Simulation summary

compound, symmetry, system, functional, remark, result, lab value
amorphous Ga-Zn oxide (Ga:Zn = 1:5), -, "Zn atom (bonded to 4 O; 2.64 Å from the defect) at interstitial H (charge -1; as a hydroxyl; nearest metals Zn at 2.4 Å, Zn at 2.4 Å, Zn at 2.6 Å, Zn at 2.6 Å and Zn at 2.7 Å)", DFT (r2SCAN), "not checked against measurements; a learned potential made the glass; metals trap two of the electrons, and in HSE06 such forms are almost never as stable as charge +1; includes a lasting rearrangement of the glass; without the cell's charged background, about 0.2 eV higher per unit of positive charge; with the core hole its sign may differ", initial-state Zn 1s binding-energy shift (relative to its element's mean in the defect-free film) -0.02 eV; initial-state Zn 1s binding-energy shift (relative to the same atom without the defect) -0.29 eV, -
the reaction CH2C* → CH2* + C* on Co/Si-terminated CoSi(100), -, -, rev-vdW-DF2, this method missed its lab check, activation barrier from the adsorbed reactant 1.90 eV, -
a-Si3N4 slab carrying 4.3 F and 4.3 NH per nm² of surface, -, "etch step (*N)SiF3 + COF2(g) → *N(COF) + SiF4(g) (COF2 breaking the last Si-N back bond; once the site has reacted with 2 HF), at the Si that starts bonded to F at 1.57, F at 1.58, F at 1.58 and N at 1.67 Å, whose 1.67 Å bond breaks, 1.16 nm² cell", RPBE//r2SCAN+rVV10, "r2SCAN+rVV10 missed its lab check on barriers; its edge-sharing tetrahedra may be unusually reactive; one patch of a glass that a learned potential made; one site of one small amorphous model; the surface is metastable, as it has a lower form", activation barrier (from the adsorbed state) 2.54 eV; transition-state energy (relative to the separated reactants) 2.54 eV; reverse barrier (from the adsorbed products) 3.43 eV, -
clean silicon (001) surface with a 2×1 reconstruction, -, "reaction SiH3CH3(g) → SiH2CH3* + H* (dissociative adsorption; SiH2CH3 goes to the Sb atom and H to the Si atom) at the two atoms of one dimer (bare Si and bare Sb), 2.36 nm² cell", HSE06-D3(BJ)//r2SCAN+rVV10, r2SCAN+rVV10 missed its lab check on barriers; its electronic state is in doubt, activation barrier (from the adsorbed state) 0.73 eV; transition-state energy (relative to the separated reactants) 0.24 eV; reverse barrier 1.25 eV; overall barrier (largest rise from any state to a later one) 0.73 eV, -
bare Cu2O(111), -, "surface O atom (bonded to H and 3 Cu; 0.1 Å below the adsorbate-free surface's top heavy atom) beside reacted HCl (split into Cl (on Cu) and H (on O)), coverage 0.81 per nm²", r2SCAN+rVV10, "another termination may be more stable; the surface is metastable, as it has a lower form; includes a rearrangement of the slab; other products may be lower", bond length O-H 0.97 Å; shortest bond length O-Cu 1.85 Å; longest bond length O-Cu 1.94 Å, -
adsorbate-free Ge(100) with p(2×2) dimer buckling, -, "SiH2Cl2 adsorbed, 1.28 nm² cell", transition-state theory on rev-vdW-DF2//r2SCAN+rVV10, this method missed its lab check on desorption, Arrhenius activation energy of molecular desorption (250 °C) 0.31 eV; log10 of the rate constant of molecular desorption in s⁻¹ (150 °C) 12.3; log10 of the rate constant of molecular desorption in s⁻¹ (250 °C) 13.0, -
CuS2 (copper disulfide), Pnnm, -, DFT (r2SCAN), not checked against measurements, electron-phonon coupling constant λ 0.431; transport electron-phonon coupling constant λ_tr (along a) 0.503; transport electron-phonon coupling constant λ_tr (along b) 0.454; transport electron-phonon coupling constant λ_tr (along c) 0.506; logarithmic average phonon energy ω_log 17.3 meV, "CuS2 (Pa-3): electron–phonon coupling constant 0.47 (by McMillan's formula, from Tc and the Debye temperature)"
elementary step SiOH* + * → OH* + Si* on Mo(111), -, -, RPBE//rev-vdW-DF2, not checked against measurements, reaction energy (each species adsorbed separately) -0.46 eV, -